DFT results

Compound, Symmetry, Case, Method, Remark, Result, experiment
Ni6Ge2Si, "P-62m, no. 189", -, DFT (PBEsol), without LO-TO splitting, highest zone-center phonon frequency 401 cm-1, -
AuLaTe, "P4/nmm, no. 129", -, r2SCAN meta-GGA, without LO-TO splitting, highest zone-center phonon frequency 126 cm-1, -
TiHf3CN2, "I4mm, no. 107", -, r2SCAN meta-GGA, -, density of states within about 0.2 eV of the Fermi level 0.480 states/eV per atom, -
Pd7Fe2, "Fmmm, no. 69", -, r2SCAN+rVV10, -, volume 14 Å³/atom, -
In2BaTe4, "P4/nbm, no. 125", -, DFT (PBEsol), -, formation energy -0.8 eV/atom, -
Ca2Zr3O8, C2/m, -, rigid-ion Morse (force field), -, shear modulus (Hill average) 43.27 GPa; Young's modulus (Hill average) 115.5 GPa; Poisson's ratio (Hill average) 0.334; longitudinal speed of sound in a polycrystal 6.432 km/s; transverse speed of sound in a polycrystal 3.209 km/s; elastic Debye temperature 438.1 K, -
TlMgGaI2Br4, C2, -, DD-r2SCANH, -, theoretical band gap 3.7 eV, -
CuCoLaLi, "C2, no. 5", -, HSE06 hybrid DFT, -, volume 19 Å³/atom, -
Al3NiLa, "I-4m2, no. 119", -, LAK, -, density of states within about 0.2 eV of the Fermi level 0.532 states/eV per atom, -
K2RbFrOBr2, "I4mm, no. 107", at the lattice parameters of FrRbK2OI2, r2SCAN+D3(BJ)-ATM, without LO-TO splitting, highest zone-center phonon frequency 275 cm-1, -
RbScO2, P63/mmc, -1% uniaxial strain along [1-100], CAM-B3LYP, -, volume 15 Å³/atom, unstrained RbScO2 (P63/mmc): volume = 14.63 Å³/atom (diffraction)
AlCuZn, "Ama2, no. 40", -, HSE06 hybrid DFT, -, volume 14 Å³/atom, -
Al2NbC2, "R-3m, no. 166", -, HSE06 hybrid DFT, -, elastic constant C33 333.4 GPa; elastic constant C44 58.24 GPa; Poisson's ratio (Hill average) 0.245; longitudinal speed of sound in a polycrystal 8.297 km/s; transverse speed of sound in a polycrystal 4.823 km/s; elastic Debye temperature 700.1 K, -
BaAu2SnS4, I222, -, PET-OMat-S (machine-learned potential), -, shear modulus (Hill average) 8.77 GPa; Young's modulus (Hill average) 23.59 GPa; Poisson's ratio (Hill average) 0.344; longitudinal speed of sound in a polycrystal 2.515 km/s; transverse speed of sound in a polycrystal 1.226 km/s; elastic Debye temperature 135.6 K, -
Sn4SiS4Se6, P3m1, -, PET-OMAD-S+D3(BJ) (machine-learned potential), -, volume 22 Å³/atom, -
AlZn2LiO4, "I-42m, no. 121", -, r2SCAN meta-GGA, -, lattice constant a 4.484 Å; lattice constant c 8.699 Å; density 4.342 g/cm³; mean distance to the nearest neighbour 1.849 Å, -
MgBaO2, "P4/nmm, no. 129", -, PBEsol+D3(BJ), doubtful: it includes the strain energy of another functional's geometry, formation energy -2.9 eV/atom, -
PtCaSe6, "P-1, no. 2", -, HSE06 hybrid DFT, -, theoretical band gap 0.9 eV, -
CoW, "Pmma, no. 51", -, vdW-DF2, -, volume 14 Å³/atom, -
Mg4Al3GaAs4O4, P1, -, r2SCAN meta-GGA, -, mean distance from Al to its nearest neighbour 1.824 Å, -
Zn2HgCd3Se6, "P1, no. 1", -, r2SCAN meta-GGA, -, density 5.912 g/cm³; mean distance to the nearest neighbour 2.523 Å; lattice constant a 7.326 Å; lattice constant b 7.328 Å; lattice constant c 7.340 Å; mean distance from Cd to its 4 nearest neighbours 2.649 Å, -
MgHfGeO5, Cmc21, -, r2SCAN+D3(BJ)-ATM, -, highest zone-centre vibration of the computed cell 784.2 cm⁻¹, -
ScIr3B2, P6/mmm, -, OFR2, -, formation energy -0.6 eV/atom, -
BiPO4, Cmcm, at 2 GPa, PET-OMAD-S (machine-learned potential), -, volume 13 Å³/atom, BiPO4 (P21/m) at ambient pressure: volume = 13.44 Å³/atom (diffraction)
SnPb2S3, "Immm, no. 71", "+1.5% biaxial strain in (010), no Poisson relaxation", HSE12s, -, theoretical band gap 0.4 eV, -
LaTi2Al4, I4/mmm, -, MACE-MPA-0 (machine-learned potential), -, formation energy -0.4 eV/atom, -
NaLa2TaO6, P21/c, +1% uniaxial strain along [100], HISS, -, theoretical band gap 6.5 eV, -
Mn3FeNi2, P4/mmm, "+3% biaxial strain in the (110) plane, other dimensions held", r2SCAN meta-GGA, -, mean distance to the nearest neighbour 2.523 Å; shortest distance from Ni to its first shell of neighbours 2.504 Å; longest distance from Ni to its first shell of neighbours 3.057 Å, -
Al4GaBAs6, "Cm, no. 8", -, DFT (PBEsol), without LO-TO splitting, highest zone-center phonon frequency 585 cm-1, -
Ti3TaSb2P2, "P3m1, no. 156", -, r2SCAN+SOC, -, density of states within about 0.2 eV of the Fermi level 0.392 states/eV per atom, -
ZnAg2GeS2Te2, "Fmm2, no. 42", -, PET-OMAD-S (machine-learned potential), -, formation energy -0.2 eV/atom, -
GeAlSbSe, "P3m1, no. 156", -, SevenNet-0+D3(BJ) (machine-learned potential), -, shear modulus (Hill average) 13.55 GPa; Young's modulus (Hill average) 36.90 GPa; elastic constant C11 63.90 GPa; elastic constant C12 31.80 GPa; elastic constant C13 32.62 GPa; elastic constant C33 81.09 GPa, -